Calculated properties

| Compound | Symmetry | System | Method | Remark | Result | lab value |
|---|---|---|---|---|---|---|
| Sc6Sb3AsSe2 | C2/m, No. 12 | (010) facet, slab thickness = 5.9 Å | DFT-HSE06 | - | calculated Eg 0.0 eV | - |
| SnPbSi6C4Ge4 | Amm2, No. 38 | - | MACE-MPA-0 (machine-learned potential) | doubtful: it relaxed to a cell whose proportions differ from the given one's by over 8% | volume per atom 17 Å³ per atom | - |
| HgPbO3 | R-3, No. 148 | neutral Pb vacancy defect, 40 atoms/cell | DFT-r2SCAN | - | average outward breathing displacement of the defect's nearest neighbours 0.142 Å; maximum atomic displacement in the host lattice 0.537 Å | - |
| GaAl2N2P | P3m1 | (11-20) surface, 10.0 Å film | DFT-HSE06 | - | IP 4.9 eV | - |
| Hf3Nb3Pd4Al6 | Amm2, No. 38 | - | DFT-HSE06 | - | formation energy -0.5 eV/atom | - |
| LaPtI | - | 2D sheet | DFT-HSE06 | - | electron affinity 3.8 eV | - |
| Rb3Li3Zn2CdS6 | F222, No. 22 | - | DFT-PBEsol | - | electron band mass 0.25 m₀ | - |
| TaW3N4 | Pmm2 | neutral Ta vacancy, 32-atom cell | HSE03 | - | mean density of states in a window of roughly ±0.4 eV centred on EF 0.345 states/eV per atom | - |
| monostrontium ruthenate | I4/mcm, No. 140 | - | BEEF-vdW | - | mean density of states in a window of roughly ±0.4 eV centred on EF 0.450 states/eV per atom; spin polarisation in the vicinity of the Fermi level -27.92 %; highest spin moment of any atom 1.343 μ_B | SrRuO3 (perovskite, Pnma): ordered moment 1.4 μB (for Ru, neutron diffraction) |
| CoAg2Al2 | I4mm | - | vdW-DF2 | - | mean density of states in a window of roughly ±0.2 eV centred on EF 0.468 states/eV per atom; spin polarisation in the vicinity of the Fermi level 1.44 %; highest spin moment of any atom 0.494 μ_B | - |
| Rh7In3 | C2/m, No. 12 | (110) facet, slab thickness = 7.7 Å | DFT-HSE06 | - | vacuum work function 4.5 eV | - |
| LaGaSe2 | Pmc21, No. 26 | - | PET-OMat-S (machine-learned potential) | - | K0 56 GPa | - |
| Sc2SbSe | R-3m, No. 166 | - | DFT (LDA) | - | calculated Eg 0.0 eV | - |
| Np4SO3 | Pm-3m, No. 221 | - | DFT-HSE06 | doubtful | calculated Eg 0.0 eV | - |
| delafossite ScCuO2 | R-3m, No. 166 | As dopant on a Cu site, site fraction 1/7 | DFT-HSE06 | - | calculated max. energy gap near EF 1.283 eV; calculated ε(lowest unoccupied) − ε(highest occupied) 1.233 eV; net spin magnetic moment per cell 2 μ_B | undoped ScCuO2 (3-layer polytype, R-3m): optical gap 3.88 eV (powder, UV-vis absorption spectra) |
| Heusler TiCu2In | Fm-3m | neutral In vacancy, 32-atom cell | DFT-r2SCAN | - | average outward breathing displacement of the defect's nearest neighbours -0.362 Å; maximum atomic displacement in the host lattice 0.362 Å | - |